DFT results

clinopyroxene-type LiVO$_3$
functional: GW (G0W0 from r2SCAN)
calculated band gap: 5.47 eV
experiment: band gap 3.1 eV (powder, 295 K, diffuse reflectance)

In$_2$S$_5$ (Cc, No. 9)
functional: hybrid DFT (HSE06)
calculated band gap: 1.94 eV

FePd$_2$Cu$_2$ (C2/m, No. 12)
functional: hybrid DFT (HSE06)
calculated band gap: 0.00 eV

Mg$_5$Pd$_2$Au (Pbam, No. 55)
functional: DFT (r2SCAN)
calculated band gap: 0.00 eV

Ag$_2$GeTe$_3$ (Imm2, No. 44)
functional: r2SCAN+rVV10
calculated band gap: 0.00 eV
experiment: Ag2GeTe3 (phase not stated): band gap 0.25 eV (existence of the compound disputed)

monoclinic Li2BaIrBr8 (P2/m, No. 10)
functional: r2SCAN+rVV10
calculated band gap: 0.00 eV

MgTiAu$_6$ (C2/m, No. 12)
functional: hybrid DFT (HSE06)
calculated band gap: 0.00 eV

K3NaU2Se6 (C2/m)
functional: r2SCAN+rVV10
calculated band gap: 0.00 eV

ordered Hf$_{0.75}$Zr$_{0.25}$Pt (Pm, No. 6)
functional: DFT (r2SCAN)
calculated band gap: 0.00 eV

C$_6$H$_4$N$_2$S$_3$ (Cc, No. 9)
functional: hybrid DFT (HSE06)
calculated band gap: 3.91 eV

K$_2$VI$_4$Br$_2$ (C2/m, No. 12)
functional: hybrid DFT (HSE06)
calculated band gap: 1.08 eV

VP$_4$O$_{12}$ (C2/c, No. 15)
functional: hybrid DFT (HSE06)
calculated band gap: 3.18 eV

Pt$_3$Bi$_2$ (Ibam, No. 72)
functional: hybrid DFT (HSE06)
calculated band gap: 0.00 eV

Ba$_2$PuO$_2$(PO$_4$)$_2$ (C2/m, No. 12)
functional: r2SCAN+U
calculated band gap: 1.92 eV

BaZn$_2$(AsO$_4$)$_2$ (R$\bar{3}$, No. 148)
functional: hybrid DFT (HSE06)
calculated band gap: 4.79 eV

LuTeAt (Pmmn, No. 59)
functional: hybrid DFT (HSE06)
calculated band gap: 1.95 eV